β-gallium(III) oxide by DFT (r2SCAN) => volume 10.5 Å³/atom [experiment: volume 10.44 Å³/atom (273 K, diffraction)]
Zr2Ir2Cd (Immm, orthorhombic) by DFT (r2SCAN) => volume 18.9 Å³/atom
LiSn3 (I4/mmm) by r2SCAN+rVV10 => density 6.22 g/cm³, energy above competing phases 98 meV/atom, cohesive energy 3.08 eV/atom, states at Fermi level 0.36 per eV per atom
Ca15CrS16 (I4/mmm) by hybrid DFT (HSE06) => calculated band gap 2.38 eV
Heusler Cu2ZrAl(311) surface (Fm-3m, cubic) by r2SCAN+rVV10 => work function 4.05 eV
aluminum nitride, silicon incorporated on the nitrogen sublattice by r2SCAN, against HSE06's band edges => defect's donor level, below the conduction-band bottom 3.25 eV, defect's acceptor level, above the valence-band top 3.05 eV, defect's deepest level, from the nearer band edge 2.55 eV
LaGeBr (P-3m1) by r2SCAN+rVV10 => density 5.52 g/cm³, energy above competing phases 59 meV/atom, cohesive energy 4.73 eV/atom, states at Fermi level 0.34 per eV per atom